1. face-centered cubic titanium: PET-OMat-S (machine-learned potential) volume 17.2 Å³ per atom [lab value: Ti (P63/mmc): volume = 17.66 Å³/atom (diffraction)]
2. vacancy-ordered double perovskite Cs2WCl6 (Fm-3m): DFT-r2SCAN volume 30.3 Å³ per atom [lab value: volume = 29.87 Å³/atom (293 K, diffraction)]
3. Ag₂I₃ (R3̄c, #167), at 8 GPa: GFN1-xTB (tight binding) volume 27.1 Å³ per atom
4. Al₅W (P6₃22, #182), +0.8% [0001] uniaxial strain: DFT (LDA) volume 15.0 Å³ per atom